DFT results

Formula; Space group; Case; Method; Result; measured
tetragonal V4MnRu3; P4/mmm; -; r2SCAN meta-GGA; "shear modulus 101 GPa; Young's modulus 257 GPa; Poisson ratio 0.27; density 8.75 g/cm³; hydrostatic bulk modulus 185 GPa; universal anisotropy index 0.00"; -
Ba2PAt; R-3m; -; r2SCAN+rVV10; mean electron effective mass 0.47 electron masses; -
tetragonal BaAg2BiS4; I-42m; -; r2SCAN+rVV10; "nearest neighbours (Ag–S) 2.54 Å; nearest neighbours (Bi–S) 2.73 Å; nearest neighbours (Ba–S) 3.19 Å"; -
monoclinic MnIrO4; P2_1/c; -; r2SCAN+U; volume 10 Å³ per atom; -
monoclinic La3Au2Sn4; C2/m; 119Sn Mössbauer effect; r2SCAN meta-GGA; mean isomer shift against CaSnO3 or SnO2 1.86 mm/s; -
Ba3HoRu2O9; P63/mmc; -; r2SCAN meta-GGA; "mean Bader basin volume (Ba) 22.7 Å³; mean Bader basin volume (Ho) 12.3 Å³; mean Bader basin volume (Ru) 9.9 Å³; mean Bader basin volume (O) 13.1 Å³"; -
monoclinic Cs2KPbF8; P2/m; -; r2SCAN meta-GGA; net spin moment (with spin-orbit coupling) 1.00 μB per formula unit; -
tetragonal Tl2AgCuSe4; I-4; -; r2SCAN+rVV10; bulk modulus 54 GPa; -
tetragonal CaLa2As2; P4/mbm; -; r2SCAN+rVV10; "wavelength (dip in reflectance) 580 nm; reflectance (dip in reflectance) 32 %"; -
orthorhombic Rb2CmCl5; Pnma; -; r2SCAN+rVV10; net moment 0.00 μB per formula unit; -
Er2(CO3)3; I213; -; r2SCAN meta-GGA; mean electron effective mass 4.60 electron masses; -
C7H5AgN2; P21/c; -; r2SCAN+rVV10 shifted to the HSE06 gap; "refractive index at long wavelengths 1.95; electronic permittivity 3.80; refractive index at 589 nm 2.02; birefringence at long wavelengths 0.172; birefringence at 589 nm 0.186; Abbe number 20"; -
orthorhombic BaAg3Ga; Imma; -; r2SCAN meta-GGA; "electrons per atom (filled shells, Ga 4p) 3.1; band centre from the Fermi level (filled shells, Ga 4p) -2.23 eV"; -
monoclinic Ti2Ta4In3C3; C2/c; -; r2SCAN meta-GGA; "electrons per atom (filled shells, In 5p) 2.3; band centre from the Fermi level (filled shells, In 5p) -3.59 eV; electrons per atom (filled shells, C 2p) 3.3; band centre from the Fermi level (filled shells, C 2p) -4.84 eV"; -
Sc2Mg3In; Fmmm; -; r2SCAN meta-GGA; formation energy -0.2 eV per atom; -
monoclinic Sr3CuIn3; C2/m; -; r2SCAN meta-GGA; states at the Fermi level 0.62 per eV per atom; -
hexagonal Sr5Bi3; P6_3/mcm; -; r2SCAN+rVV10; electrons outside the atoms per formula unit 0.29; -
cubic Mg4Pt7Ge6; Im-3m; -; r2SCAN meta-GGA; formation energy -0.7 eV per atom; -
orthorhombic Y4Ni3Pd; Pmm2; -; r2SCAN meta-GGA; "permittivity at 633 nm (ε1) -2.7; permittivity at 633 nm (ε2) 18"; -
hexagonal Y3Sc2Ge3; P6_3/mcm; -; r2SCAN meta-GGA; "electrons per atom (filled shells, Ge 4p) 3.3; band centre from the Fermi level (filled shells, Ge 4p) -2.27 eV"; -
ZnSb; P21/c; -; r2SCAN+rVV10; "computed least direct gap slope with log volume -5.69 eV; hydrostatic bulk modulus 49.8 GPa"; ZnSb (Pbca): bulk modulus 54.8 GPa (roughly, at 300 K, from ultrasonic elastic constants)
YPaN2Se; I4mm; -; r2SCAN meta-GGA; distance to the next valence band 0.00 eV; -
tetragonal Ta3NbSe2; P4mm; -; r2SCAN+rVV10; states at the Fermi level 0.58 per eV per atom; -
tetragonal Sc2ZnSi2; P4/mbm; -; r2SCAN meta-GGA; "mean Bader basin volume (Sc) 11.5 Å³; mean Bader basin volume (Zn) 18.8 Å³; mean Bader basin volume (Si) 22.1 Å³"; -
K2CaSnBr6; R3; -; r2SCAN+rVV10; mean electron effective mass 1.30 electron masses; -
ScGa2; Cmmm; -; r2SCAN meta-GGA; bulk modulus 82 GPa; -
orthorhombic SrYAuTeSe2; Cmcm; -; r2SCAN+rVV10; "nearest neighbours (Au–Se) 2.61 Å; nearest neighbours (Au–Te) 2.77 Å; nearest neighbours (Y–Se) 2.91 Å; nearest neighbours (Sr–Se) 3.20 Å"; -
rhombohedral C30H25BBr3N6Tl; R3; -; r2SCAN+rVV10; "nearest neighbours (C–H) 1.08 Å; nearest neighbours (B–H) 1.20 Å; nearest neighbours (C–N) 1.34 Å; nearest neighbours (C–C) 1.39 Å; nearest neighbours (C–Br) 1.88 Å; nearest neighbours (Tl–N) 2.59 Å"; -
monoclinic BaSr7Mn3Ti5O24; Cm; -; r2SCAN+U; "log moment slope with log volume 0.49; hydrostatic bulk modulus 184 GPa"; -
Ca3MgZn4; P4/mmm; -; r2SCAN meta-GGA; "field gradient Vzz (Mg) -0.10 ×10²¹ V/m²; field gradient's asymmetry (Mg) 0.00; quadrupole coupling size (Mg) 0.458 MHz; highest NQR line (Mg) 0.137 MHz"; -
C6H14N8O4; P21/c; -; HSE06 hybrid DFT; "computed least direct gap 4.27 eV; computed band gap with spin-orbit coupling 4.25 eV"; -
monoclinic Y2RhCu2; C2/m; -; r2SCAN meta-GGA; "field gradient Vzz (Rh) -7.97 ×10²¹ V/m²; field gradient's asymmetry (Rh) 0.55"; -